hexagonal Ru (10-10)/cubic SrZrO$_{3}$ (100) by r²SCAN+rVV10 with HSE06 band edges (remark: this method failed a lab check: a barrier's change between two metals on one substrate) -> Schottky barrier Φ$_{n}$ 2.14 eV, Schottky barrier Φ$_{p}$ 2.71 eV
cubic O$_{3}$SrTi by r2SCAN meta-GGA -> V/N 11.9 Å³ per atom [measured: volume 11.91 Å³/atom (diffraction)]
Ru–Si (111) interface by r²SCAN with HSE06 band edges -> Schottky barrier Φ$_{n}$ 0.597 eV, Schottky barrier Φ$_{p}$ 0.522 eV [measured: Ru on Si: Schottky barrier for electrons 0.79 eV (n-type Si)]
P-4m2 CdZnTe2(100) [zincblende (110)] on Cmce P(010) by r²SCAN+rVV10 -> W$_{sep}$ 0.245 J/m^2, smallest cross-interface atomic separation 3.49 Å, dipole-induced potential shift at the interface -0.113 eV
cubic TiN (100)/t-HfO$_{2}$ (100) by r²SCAN+rVV10 with HSE06 band edges (remark: this method failed a lab check: a barrier's change between two metals on one substrate) -> Schottky barrier Φ$_{n}$ 1.90 eV, Schottky barrier Φ$_{p}$ 4.40 eV [measured: TiN on HfO2: Schottky barrier for electrons 2.6 eV (polycrystalline ALD film); TiN on HfO2 (monoclinic): Schottky barrier for holes 3.7 eV (film, insulator valence band edge below metal Fermi level, photoelectron spectroscopy)]
orthorhombic SrBi$_{2}$Ta$_{2}$O$_{9}$ (100) on a tetragonal SnF$_{4}$ (001) substrate by r²SCAN+rVV10 with HSE06 band edges -> ΔE$_{v}$ (SrBi$_{2}$Ta$_{2}$O$_{9}$ relative to SnF$_{4}$) 3.87 eV, ΔE$_{c}$ (SrBi$_{2}$Ta$_{2}$O$_{9}$ relative to SnF$_{4}$) 2.07 eV
cubic AlAs (110)/palmierite-type Sr$_{3}$V$_{2}$O$_{8}$ (0001) stack by r²SCAN+rVV10 -> W$_{sep}$ 0.751 J/m^2, smallest cross-interface atomic separation 1.79 Å, dipole-induced potential shift at the interface 3.09 eV
Ca2Ni6P5 (I4/mmm) by r2SCAN meta-GGA -> V/N 13.5 Å³ per atom
Pnma SrIn2O4(001) on F-43m AlP(110) by r²SCAN+rVV10 with HSE06 band edges -> ΔE$_{v}$ (SrIn$_{2}$O$_{4}$ relative to AlP) -1.81 eV, ΔE$_{c}$ (SrIn$_{2}$O$_{4}$ relative to AlP) -0.591 eV
Fm-3m Pt(111) on Pm-3m CsAu(110) by r²SCAN+rVV10 with HSE06 band edges (remark: this method failed a lab check: a barrier's change between two metals on one substrate) -> Schottky barrier Φ$_{n}$ 0.336 eV, Schottky barrier Φ$_{p}$ 0.734 eV
cubic LaS (100)/cubic Ir (100) stack by r²SCAN+rVV10 -> W$_{sep}$ 3.05 J/m^2, smallest cross-interface atomic separation 2.48 Å, contact potential difference Φ(LaS) − Φ(Ir) -3.75 eV
tetragonal HfSiS (001)/m-LaVO$_{4}$ (001) stack by r²SCAN+rVV10 -> smallest cross-interface atomic separation 2.27 Å, dipole-induced potential shift at the interface 0.593 eV
Cu3Au(111) on Al-ended V2AlC(0001) (211 MAX structure) by r²SCAN+rVV10 -> W$_{sep}$ 3.16 J/m^2, adhesion work (no more than twice the surface energy of the metal) 3.16 J/m^2, Young contact angle θ$_{Y}$ 19.8 deg, interfacial distance 2.17 Å
WSSe monolayer (S side down) in contact with TaSe$_{2}$ by r²SCAN+rVV10 -> work of separation without relaxation 0.297 J/m^2, interlayer distance 3.36 Å, contact work function 5.59 eV, E$_{vac}$(with sheet) − E$_{vac}$(without sheet) -0.878 eV
trigonal Mg$_{2}$O$_{3}$Sr (P-3m1) by r2SCAN meta-GGA -> V/N 11.7 Å³ per atom
P63/mmc CuS(0001) on R-3m Bi2Se3(0001) by r²SCAN+rVV10 (remark: this method failed a lab check: work of separation) -> W$_{sep}$ 0.484 J/m^2